First-principles data

[PET-MAD-S 1.6 (machine-learned potential)] Cu2HgSiTe4 in I-4, no. 82: elastic stiffness coefficient c44 = 29.51 GPa
[r2SCAN+rVV10] ordered Hf0.25Ti0.75Si in Pm, no. 6, Pm order with 40% unlike pairs (remark: doubtful: it includes the strain energy of another functional's geometry): E − E(Pm order, 30% unlike pairs) = 3.869 meV/atom
[LDA] Cu2ClBr in R-3m: arithmetic mean of the Voigt and Reuss shear moduli = 15.33 GPa, Hill-averaged Young's modulus = 43.28 GPa, elastic stiffness coefficient c11 = 104.4 GPa, elastic stiffness coefficient c12 = 72.36 GPa, elastic stiffness coefficient c13 = 71.66 GPa
[SevenNet-l3i5 (machine-learned potential)] PtCoSi in F-43m, no. 216: arithmetic mean of the Voigt and Reuss shear moduli = 36.65 GPa, Hill-averaged Young's modulus = 103.3 GPa, elastic stiffness coefficient c11 = 267.0 GPa, elastic stiffness coefficient c12 = 152.1 GPa, elastic stiffness coefficient c44 = 26.91 GPa, Hill-averaged Poisson ratio = 0.410
[GGA-PBEsol] gallium selenide, 2D sheet, +4% biaxial strain in its plane: VBM depth below vacuum = 5.7 eV
[PET-OMAD-S (machine-learned potential)] BePbSTe in R3m, no. 160 (remark: without LO-TO splitting): highest Γ-point phonon frequency = 584 cm^-1
[GGA-PBE] beta-silicon nitride, -3% uniaxial strain along [1-100]: volume = 10 Å³/atom; vs observed: unstrained Si3N4 (P63/m): volume 10.42 Å³/atom (diffraction)
[GGA-PBEsol] Pd5AgSn2 in Amm2, no. 38, at 5 GPa: density of states within about 0.2 eV of the Fermi energy = 0.361 states/eV per atom